First-principles data

Within GW (G0W0 from PBEsol), ordered Mg$_{0.5}$Zn$_{0.5}$O (R$\bar{3}$m) (uniaxial strain ∥ [0001]: -2%) is found to have a calculated E$_{g}$^dir of 5.069 eV. When Mg0.5Zn0.5O (alloy, P63mc) is measured, the band gap is 4.5 eV (film). Within PBE0, ScLaB$_{2}$O$_{6}$ (R$\bar{3}$) (uniaxial strain ∥ [11$\bar{2}$0]: +1.5%) is found to have a calculated E$_{g}$^dir of 7.387 eV. Within PW91, ordered Ga$_{0.5}$Al$_{1.5}$O$_{3}$ (Cm) (uniaxial strain ∥ [001]: +0.8%) is found to have a calculated E$_{g}$^dir of 3.729 eV. Experimentally, Ga0.5Al1.5O3 (alloy, R-3c) has a band gap of 7.88 eV (film, XPS energy-loss onset). Within PET-OMAD-S (machine-learned potential), WNbO$_{4}$ (P2$_{1}$/c) (under +3% shear between [010] and [001]) is found to have an energy difference ΔE with respect to the unstrained lattice of 0.946 meV atom⁻¹ and a shear stress component of 0.973 GPa. Within LDA, SnTiS$_{3}$Se (P3m1) (biaxially strained by -1.5% in the (0001) plane) is found to have an atomic volume of 19.9 Å³ per atom. fluorite-type CoSi2 (Fm-3m) (+1% uniaxial strain along [111]) was studied in r²SCAN, where its atomic volume equals 12.6 Å³ per atom. Experiment gives unstrained CoSi2 (Fm-3m) a volume of 12.87 Å³/atom (diffraction). Sn$_{3}$GeSi$_{2}$N$_{8}$ (Pm) (uniaxial strain ∥ [010]: -1.5%) was studied in optB88-vdW, where its conduction-band effective mass equals 0.24 m0. NiNa$_{2}$O$_{2}$ (P$\bar{3}$m1) was studied in HSE, where its maximum spin magnetic moment on a single atom equals 1.463 μB. Within AM05+U, MnSrF$_{4}$ (I4/mcm) is found to have a net magnetic moment μ of 0.83 μ_B/atom. ordered Zr$_{0.5}$Ti$_{0.5}$O$_{2}$ (Cmmm) (under uniaxial strain of +1.5% in the [001] direction, other dimensions fixed) was studied in r²SCAN, where its calculated E$_{gap}$ equals 2.34 eV. When unstrained Zr0.5Ti0.5O2 (alloy, Pbcn) is measured, the band gap is 3.65 eV (diffuse reflectance at room temperature). rutile NiF$_{2}$ was studied in GGA-PBE, where its compression modulus equals 111 GPa. Experiment gives NiF2 (P42/mnm) a bulk modulus of 119 GPa. ordered In$_{0.5}$Ga$_{0.5}$Se (P4/mmm) was studied in PET-MAD-S 1.6 (machine-learned potential), where its frequency of the lowest Γ-point optical mode (negative values denote imaginary frequencies) equals -38.53 cm^-1. A nanosheet of Pt$_{2}$VSe$_{6}$ was studied in vdW-DF-cx, where its WF equals 5.35 eV. In3Sn (Cm) was studied in r²SCAN, where its calculated E$_{gap}$ equals 0.00 eV. Measurements on In3Sn (I4/mmm) find a band gap of 0 eV (a metal, no gap). NbTi$_{2}$CN$_{2}$ (P3m1) was studied in MACE-MPA-0 (machine-learned potential), where its atomic volume equals 10.2 Å³ per atom. Within r²SCAN, Zr$_{2}$HfSiO$_{8}$ (C2/m) is found to have a crystal density of 6.290 g/cm³, an average distance from each atom to its closest neighbor of 1.914 Å, a lattice constant a of 9.247 Å, a b-axis length of 6.234 Å, a length of lattice vector c of 4.735 Å and a ∠(a, c) of the conventional cell of 90.03 °.